CrSb3(PO4)6 (R3) / r²SCAN+U / ρ: 3.71 g cm⁻³ / energy relative to the most stable decomposition products: -15 meV atom⁻¹
CdHfO3 (R-3) / r2SCAN / net spin moment: 0.0 Bohr magnetons per atom
Sr14Nb6O29 (P1), (001) slab / r²SCAN+rVV10 (remark: may be polar) / specific surface energy: 1.1 J/m2
Li2TiN2 (P-3m1) / r2SCAN / net spin moment: 0.0 Bohr magnetons per atom
In2AsP (I-42d), temperature: 600, carriers: holes, doping: 19 / strained cells' stresses (r²SCAN+rVV10) / longitudinal (P-wave) modulus fed into AMSET: 107 GPa
Mg2In6Sn (P-1) / r2SCAN / G: 11 GPa / E: 31 GPa
hcp Gd, (20-23) slab / r2SCAN / specific surface energy: 1.0 J/m2
AgZn2AlTe4 (I-42m) / r2SCAN / average volume per atom: 30 A^3/atom
NaZn(SO4)F (C2/c) / AMSET without the carriers' screening of phonons (r²SCAN's bands fitted to HSE06's, with spin-orbit coupling) / electron mobility at 900 K (AMSET): 2 cm²/(V s) / maximum n-type power factor at 900 K (AMSET): 1.1 μW/(cm K²) / Seebeck coefficient calculated with AMSET at 900 K and an electron concentration of 10¹⁹ cm⁻³: -351 μV/K / maximum n-type thermoelectric figure of merit at 900 K for an assumed κ_L: 0.09 / second-best-axis μ_n at 900 K computed with AMSET: 2 cm²/(V s) / polar optical phonon scattering rate of electrons in the pure crystal at 900 K: 1470.8 per ps
MgZn4Se5 (P3m1) / r2SCAN / phononic thermal conductivity κ_ph parallel to the crystallographic a axis at room temperature from the BTE at the r2SCAN level: 13.64 W/m·K / lattice contribution to the thermal conductivity along b at room temperature (Boltzmann transport, r2SCAN meta-GGA): 13.64 W/m·K / κ_L along c at room temperature (r2SCAN-BTE): 8.85 W/m·K / phonon mean free path at 50% cumulative lattice thermal conductivity at room temperature (BTE, r2SCAN): 83.9 nm / mean κ_lat at room temperature with no phonon–isotope scattering (r2SCAN phonon BTE): 12.77 W/m·K / proportion of heat-carrying phonon scattering due to four-phonon interactions in an r2SCAN BTE calculation at room temperature: 14.6 %
Ta2Ru (I4/mmm), wavelength: 633, thickness: 10 / PBEsol / lowest plasma energy ħω_p over all polarisations: 4.96 eV / ratio of the two largest principal plasma energies (smaller/larger): 1 / spectral reflectance at 633 nm: 53 % / plasmonic quality factor −ε_1/ε_2 at 633 nm: 0.00 / perceptual lightness L*: 80 / a*: -2
fresnoite (Ba2TiSi2O8) / PBEsol / average volume per atom: 14 A^3/atom [measured: volume = 14.54 Å³/atom (diffraction)]
Y4PtZn (F-43m) / r2SCAN / formation energy: -0.6 eV per atom
CuPdO2 (Pmna) / r2SCAN / G: 41 GPa / E: 115 GPa
CaB2O4 (P21/c) / r²SCAN+U / average volume per atom: 9 A^3/atom [measured: CaB2O4 (Pccn): volume = 10.35 Å³/atom (diffraction)]
super-Cmcm InSb, (021) slab / r²SCAN+rVV10 / specific surface energy: 0.5 J/m2